DFT results

r2SCAN+rVV10 gives Na₅O₈Ti₃ (R3̄m) a theoretical band gap of 0.00 eV. PBE gives FeLa₂RbTe₅ (I4/mcm) a volume of 34.0 Å3/atom. r2SCAN predicts that Sc2Mn3Rh (Cmcm) has a total magnetic moment per atom of 0.00 μB per atom. r2SCAN predicts that Y2ZrO5 (Cmc21) has a volume of 15.6 Å3/atom. DD-RSH-CAM with spin-orbit coupling gives Hf₃Lu₄O₁₂ (P1̄) a theoretical excess of the smallest direct bandgap over the fundamental bandgap at the DD-RSH-CAM level of 0.00 eV. PBE predicts that Sr2TaVO6 (C2/m) has a total magnetic moment per atom of 0.00 μB per atom. PBE predicts that Hf₃Ni₃Sb₄ (I4̄3d) has an E_form of -0.56 eV atom⁻¹. r2SCAN+D4 gives Bi₄Cu₂Li₄S₉ (R3̄m) an E_form of -0.68 eV atom⁻¹. In experiments on MoB (I41/amd), the volume is 10.23 Å³/atom (diffraction). r2SCAN, at 300 K with vibrations gives MoB (I41/amd) a phonon-corrected volume V at room temperature from the r2SCAN meta-GGA of 10.38 Å3/atom. HSE06 gives Li₂ZrN₂ (lithium zirconium nitride) (P3̄m1) a theoretical smallest direct band-gap energy Eg,dir of 3.54 eV. HSE06 gives RbCoF4 (P4/mmm) a theoretical smallest direct band-gap energy Eg,dir of 4.38 eV and a volumetric mass density of 3.82 g/cm3. a learned potential, which relaxed it where DFT didn't predicts that C₄Cu₂HgN₄ (P1̄) has a MLFF-relaxed volume of 16.95 Å3/atom, an E_form (relaxed and evaluated with an ML potential) of 0.472 eV atom⁻¹ and a MLIP E_hull (MLIP-relaxed structure) of 488 meV per atom.